First-principles data

Measurements on PbSb2O6 (P-31m) find a band gap of 3.54 eV (powder, UV-vis diffuse reflectance). According to B3LYP, PbSb2O6 [R-3m] has a calculated E_gap of 3.8 eV.